Calculated properties

According to r²SCAN, V8O7 (space group Fm-3m) has a net magnetization of 0.00 μB/atom. At the r²SCAN level, Li5MgNbN4 (space group Pmmn) shows an enthalpy of formation of -0.96 eV atom⁻¹. According to r2SCAN+rVV10, the (1 0 3) Ga4SnSb2Te surface (space group I-42m) has a γ_surf of 0.70 J m⁻². At the r2SCAN+rVV10 level, the (0 0 1) triclinic niobium trisulfide surface (against: TiO2) shows an ionization potential (semilocal DFT) of 5.02 eV and a semilocal EA of 4.55 eV. At the r²SCAN level, A15 trivanadium silicide (space group Pm-3n) shows a shear modulus G of 87 GPa and an E of 228 GPa. In experiments on it, the Young's modulus is 213 GPa (ultrasonic). At the r2SCAN+rVV10 level, HgCd2Te3 (space group Cc) shows a shear modulus G of 13 GPa and an E of 37 GPa. At the r²SCAN level, ScHfVMo3C6 (space group P-6c2) shows an enthalpy of formation of -0.47 eV atom⁻¹. According to r2SCAN+rVV10, the (10-12) bismuth diselenide surface (space group P-3m1) has a γ_surf of 0.21 J m⁻².